| Compound | Space group | Case | Functional | Result | observed |
|---|---|---|---|---|---|
| tetragonal TaNbC$_{2}$ | I4$_{1}$/amd, #141 | (001) slab, 11.1 Å film | OFR2 | mean density of states in a window of roughly ±0.2 eV centred on E$_{F}$ 0.362 states/eV per atom | - |
| tetragonal CaBe$_{2}$N$_{2}$ | I4/mcm, #140 | - | r2SCAN | a 5.534 Å; cell parameter along the c axis 6.843 Å | a = 5.561, c = 6.88 Å (diffraction) |
| orthorhombic TaPd$_{2}$ | Immm, #71 | (010) slab, 3.8 Å film | HSE06 | mean density of states in a window of roughly ±0.2 eV centred on E$_{F}$ 0.608 states/eV per atom | - |
| monoclinic Cu$_{2}$GeSeTe$_{2}$ | Cm, #8 | Mg at the Cu position, 1 in 12 | PBEsol | mean density of states in a window of roughly ±0.4 eV centred on E$_{F}$ 0.332 states/eV per atom | - |